According to DFT-r2SCAN, Ni3AgN [Pm-3m] has an average volume per atom of 10.9 Å3/atom.
Experiment gives Bi2Al4O9 (Pbam) a volume of 11.91 Å³/atom (diffraction). At the DFT-HSE06 level, Bi2Al4O9 [Pbam] shows an average volume per atom of 11.9 Å3/atom.
According to DFT-r2SCAN, CsAg5Te4 [P2/c] has an average volume per atom of 29.5 Å3/atom.
According to DFT-r2SCAN, olivine-type Mg2SiS4 has an average volume per atom of 20.0 Å3/atom.
When ZrGeTe (P4/nmm) is measured, the volume is 21.42 Å³/atom (diffraction). According to r²SCAN+D4, ZrGeTe [P4/nmm] has an average volume per atom of 23.1 Å3/atom.
At the DFT-r2SCAN level, Pt5Cu2Sn [Pbam] shows an average volume per atom of 15.0 Å3/atom.
At the DFT-r2SCAN level, CdGa5O8 [F-43m] shows an average volume per atom of 11.2 Å3/atom.
According to DFT-r2SCAN, Co8Ge [I4/mmm] has an average volume per atom of 11.2 Å3/atom.
At the DFT-r2SCAN level, SrMgCl4 [I4_1/a] shows an average volume per atom of 26.1 Å3/atom.
At the DFT-r2SCAN level, SrNi5P2 [Immm] shows an average volume per atom of 13.6 Å3/atom.
At the rev-vdW-DF2 level, ZnInCl3 [P1] shows an average volume per atom of 27.4 Å3/atom.
According to DFT-r2SCAN, AuGaO2 [P6_3/mmc] has an average volume per atom of 12.0 Å3/atom.
At the r²SCAN+rVV10 level, Ge2TeSe2 [Cc] shows an average volume per atom of 35.2 Å3/atom.
According to DFT-r2SCAN, Cu2CdSiTe3S [Cm] has an average volume per atom of 25.5 Å3/atom.
At the rev-vdW-DF2 level, SrPa2O6 [P-3m1] shows an average volume per atom of 14.0 Å3/atom.
At the DFT-r2SCAN level, Ti2Pd2Au [Cmcm] shows an average volume per atom of 15.9 Å3/atom.
At the DFT-r2SCAN level, calcium selenite [Pnma] shows an average volume per atom of 14.4 Å3/atom.
According to DFT-r2SCAN, KZn2(BO3)Cl2 [R32] has an average volume per atom of 20.7 Å3/atom.
At the r²SCAN+rVV10 level, ordered Rb0.5Na0.5TaO3 [Amm2] shows an average volume per atom of 12.6 Å3/atom.
At the r²SCAN+rVV10 level, Th4Si3S [I4/mmm] shows an average volume per atom of 26.5 Å3/atom.
At the DFT-r2SCAN level, AuGe2 [Pnnm] shows an average volume per atom of 19.9 Å3/atom.
At the DFT-r2SCAN level, Fe3B [Cmcm] shows an average volume per atom of 9.9 Å3/atom.
According to DFT-r2SCAN, ordered In0.75Ga0.25P [I-42m] has an average volume per atom of 24.2 Å3/atom.
Measurements on CaZrO3 (Pnma) find a volume of 12.87 Å³/atom (diffraction). At the r²SCAN+rVV10 level, orthorhombic calcium zirconate [Pnma] shows an average volume per atom of 12.8 Å3/atom.
According to DFT-r2SCAN, CoAl3O6 [R3] has an average volume per atom of 8.5 Å3/atom.
According to DFT-r2SCAN, ordered Sc0.25Al0.75N [Pmn2_1] has an average volume per atom of 11.3 Å3/atom.
According to DFT-HSE06, CdPbGeAsP [P1] has an average volume per atom of 25.0 Å3/atom.
According to DFT-r2SCAN, PrNi2B2C [I4/mmm] has an average volume per atom of 11.4 Å3/atom.
Experiment gives PbTeO3 (C2/c) a volume of 17.46 Å³/atom (295 K, diffraction). According to r²SCAN+rVV10, tetragonal lead tellurite has an average volume per atom of 16.7 Å3/atom.
In experiments on MoN (P63mc), the volume is 10.01 Å³/atom (diffraction). According to DFT-r2SCAN, delta-MoN [P63mc] has an average volume per atom of 10.0 Å3/atom.
At the DFT-r2SCAN level, GdMgScO4 [Pnma] shows an average volume per atom of 11.5 Å3/atom.
According to DFT-r2SCAN, Pr2PdO4 [Cmce] has an average volume per atom of 14.8 Å3/atom.